- lithium nickel phosphate (R-3): PBEsol net moment 0.00 μB per atom
- ordered Sn0.5Ge0.5 (F-43m): r2SCAN lattice constant a 6.128 Å, density 5.523 g/cm³, mean distance to the nearest neighbour 2.653 Å
- ordered Ge2.5Si0.5N4 (Pm), at a pressure of 5 GPa: PBE mean electron mass 0.29 electron masses
- chalcopyrite copper gallium diselenide, under biaxial strain of +1.6% in the (001) plane: PBEsol (remark: doubtful: the gap is so narrow that the bands may be crossed or inverted) theoretical band gap 0.02 eV [experiment: unstrained CuGaSe2 (I-42d): band gap = 1.68 eV (bulk)]
- TaSbO5 (Pmma): vdW-DF-cx energy of formation -1.98 eV per atom
- CsBaVF7 (Cmcm): r2SCAN largest spin moment on one atom 1.000 μB
- Co2Si (P63/mmc), at 16 GPa: rev-vdW-DF2 volume 9.9 Å³ per atom [experiment: Co2Si (Pnma) at ambient pressure: volume = 10.89 Å³/atom (diffraction)]
- SbFeO3 (R3c): PBE mean electron mass 5.39 electron masses
- Ti3CoSi4 (Pm): PBE volume 14.1 Å³ per atom
- ordered HgS0.75Te0.25 (P3m1): PET-MAD-S 1.6 (machine-learned potential) volume 28.3 Å³ per atom
- wurtzite silicon carbide, -1.5% uniaxial deformation along [11-20]: PBE+D3 (remark: without LO-TO splitting) top optical phonon 833 cm⁻¹ [experiment: unstrained SiC (3-layer polytype, F-43m): highest zone-centre phonon = 795 cm⁻¹ (Raman)]
- ordered SnS1.5Se0.5 (Ima2), under biaxial strain of -0.5% in the (001) plane: PET-OMat-S (machine-learned potential) volume 24.9 Å³ per atom
- ZrMo3Fe3Si6 (Cmm2): AM05 (remark: not the ground state; doubtful: it includes the strain energy of another functional's geometry) energy of formation -0.43 eV per atom
- ScGaO3 (R-3): MACE-MPA-0 (machine-learned potential) energy of formation -2.80 eV per atom
- PbSrZr2O6 (Amm2): vdW-DF2 mean electron mass 1.23 electron masses
- niobium disulfide, 2D slab, strained -1.5% along both in-plane axes: PET-OMAD-S (machine-learned potential) energy relative to the unstrained cell 4.201 meV/atom, mean in-plane stress, positive in tension -1.463 N/m